DFT results

[GGA-PBE] beta-brass (CuZn) (Pm-3m), -2.4% biaxial strain in the (110) plane: average volume per atom = 12.7 A^3/atom [experiment: unstrained CuZn (Pm-3m): volume = 12.77 Å³/atom (diffraction)]
[LDA] GaSb (R-3m), at 2 GPa: average volume per atom = 21.7 A^3/atom
[PET-OMat-S (machine-learned potential)] NbN (niobium(III) nitride) (No. 109): average volume per atom = 11.1 A^3/atom [experiment: NbN (Fm-3m): volume = 10.52 Å³/atom (diffraction)]
[TPSS] GeSi2N4 (No. 160), at 16 GPa: average volume per atom = 8.4 A^3/atom
[r²SCAN] In2TeO (No. 166): average volume per atom = 21.3 A^3/atom
[PBE+U] LiEuGdTe3 (Pnma): average volume per atom = 31.4 A^3/atom
[PBE+D3(BJ)] tetragonal silicon(IV) sulfide (No. 122): average volume per atom = 21.3 A^3/atom [experiment: volume = 21.34 Å³/atom (diffraction)]
[LDA] NaAlSi (No. 129), +1% biaxial strain in the (110) plane: average volume per atom = 20.1 A^3/atom [experiment: unstrained NaAlSi (P4/nmm): volume = 21.03 Å³/atom (diffraction)]